DFT results

## Pt2TiAl6 (space group C2/m), Zn substituting for Al (4-fold site), 1 in 24
r2SCAN results
remark: doubtful: it includes the strain energy of another functional's geometry
ΔE_sub: 0.80 eV

## hexagonal trisodium antimonide (space group P6₃/mmc), (101̄0) surface plane, 4.6 Å slab
PBE results
⟨d_NN⟩: 2.869 angstrom
slab thickness between the outermost nuclei: 3.114 angstrom
shortest interatomic contact: 2.789 angstrom

## ZrMoIr₂Si₂ (space group Pmn2₁), (100) surface plane, 5.7 Å slab
r2SCAN results
⟨d_NN⟩: 2.455 angstrom
slab thickness between the outermost nuclei: 4.065 angstrom
shortest interatomic contact: 2.316 angstrom

## hcp copper
SevenNet-0 (machine-learned potential) results
volume per atom: 11.8 Å3/atom
lab value: Cu (Fm-3m): volume = 11.60 Å³/atom (diffraction)

## SiC (carborundum) (space group P6₃/mmc), (101̄0) surface plane, 7.4 Å slab
r2SCAN+rVV10 results
remark: doubtful: it includes the strain energy of another functional's geometry
specific surface energy: 3.58 J m⁻²
lab value: SiC (phase not stated): mean surface energy = 2.8 J/m² (ceramic)

## Mg4S3Te (space group Pm), Bi substituting for Te (site 2 of 2), 1 in 4
PBEsol results
calculated E_LUMO − E_HOMO: 0.000 eV

## AlBAs₂ (space group R3m), S(As) defect (next to 1 B), 1-in-14 replacement
SCAN results
remark: doubtful: it includes the strain energy of another functional's geometry
ΔE_sub: -0.46 eV

## PbSnSe₂ (space group P4/nmm), (100) surface plane, 8.7 Å slab
PBE results
E_vac − E_CBM: 3.63 eV

## In₃Se₂S (space group Cm)
PBE+D3(BJ) results
E_f: -0.51 eV atom⁻¹

## α-germanium, (111) surface plane, hydrogen-terminated film, 16.4 Å thick
r2SCAN results
E_vac − E_CBM: 3.94 eV

## hcp yttrium
PBEsol results
lattice parameter a: 3.592 angstrom
length of lattice vector c: 5.593 angstrom
lab value: a = 3.645, c = 5.731 Å (α, hcp, 298 K)

## BiSbSTe₂ (space group Pm)
LDA results
volume per atom: 29.9 Å3/atom

## 1T-HfSe2 (space group P-3m1)
PBE+D3(BJ) results
remark: doubtful: the gap is so narrow that the bands may be inverted
harmonic mean of the directional hole effective masses: 0.271 m_0

## RhPt (space group P4/mmm), (101) surface, 6.8 Å film
PBE results
vacuum work function: 5.38 eV

## GaInAsSb (space group R3m), (11-20) surface, 8.6 Å film
PET-MAD-S 1.6+D3(BJ) (machine-learned potential) results
specific surface energy: 0.68 J m⁻²

## D019 NbCo₃, (0001) surface plane, 6.2 Å slab
PBE results
specific surface energy: 2.66 J m⁻²

## Mg2Hg2SeS3 (space group Fmm2), Sb substituting for S (site 1 of 2), 1 in 12
PBEsol results
ΔE_sub: 2.55 eV

## Cd₄S₃Se (space group P3m1), As(S) defect (site 3 of 3), 1-in-12 replacement
MACE-MPA-0 (machine-learned potential) results
ΔE_sub: 1.37 eV

## Cs₄Pb₂SnGeI₁₂ (space group Pm)
PBE results
E_f: -1.15 eV atom⁻¹

## GeSiO₄ (space group P2₁2₁2), (010) surface plane, 4.7 Å slab
MS2 results
remark: doubtful: it includes the strain energy of another functional's geometry
specific surface energy: 0.78 J m⁻²

## SrFe₂P₄O₁₄ (space group P1̄), Ti(Fe) defect (site 2 of 2), 1-in-4 replacement
BLYP results
remark: not the ground state
calculated max. energy gap near E_F: 0.854 eV
calculated E_LUMO − E_HOMO: 0.000 eV

## Cd₂ZnS₃ (space group P3m1), (112̄0) surface plane, 4.1 Å slab
PBE+D3(BJ) results
remark: doubtful: it includes the strain energy of another functional's geometry
specific surface energy: 0.46 J m⁻²

## Pt6CoPdSi8 (space group Pm)
SevenNet-0 (machine-learned potential) results
bulk elastic modulus: 161 GPa

## Ta₂V₂CN₃ (space group Fmm2)
PBEsol results
remark: doubtful
D(E) averaged from about 0.4 eV below to about 0.4 eV above E_F: 0.402 states/eV per atom